{"formula": "MnPbF6", "sg": "No. 148", "xc": "r²SCAN+U", "ρ_calc [g cm⁻³]": 5.08, "energy relative to competing phases [meV atom⁻¹]": 154}
{"formula": "Pd2KO3", "sg": "No. 166", "xc": "r²SCAN", "cell volume per atom [Å³ per atom]": 17, "experiment": "volume 16.66 Å³/atom (293 K, diffraction)"}
{"formula": "NbZnAgSe4", "sg": "No. 111", "xc": "r²SCAN+rVV10", "ρ_calc [g cm⁻³]": 4.94, "energy relative to competing phases [meV atom⁻¹]": 236, "energy of cohesion [eV atom⁻¹]": 3.68}
{"formula": "HgV2O6 (mercury(II) metavanadate)", "sg": "No. 12", "xc": "GGA-PBE", "ρ_calc [g cm⁻³]": 4.74, "energy relative to competing phases [meV atom⁻¹]": -32, "energy of cohesion [eV atom⁻¹]": 5.20}
{"formula": "YbNiO3", "sg": "P21/c", "xc": "r²SCAN+U", "largest atomic magnetic moment [μ_B]": 1.45, "net magnetization [T]": 0.00, "energy of the lowest non-ferromagnetic order relative to the ferromagnetic state [meV per magnetic atom]": -7}
{"formula": "AuFeCs3O4", "sg": "No. 15", "xc": "r²SCAN", "cell volume per atom [Å³ per atom]": 22}
{"formula": "TaRb3Te4", "sg": "No. 217", "xc": "r²SCAN+rVV10", "magnetic moment [μB/atom]": 0.0}
{"formula": "ordered Rb0.5K1.5PtTe2", "sg": "No. 25", "xc": "HSE06", "calculated energy gap [eV]": 1.5}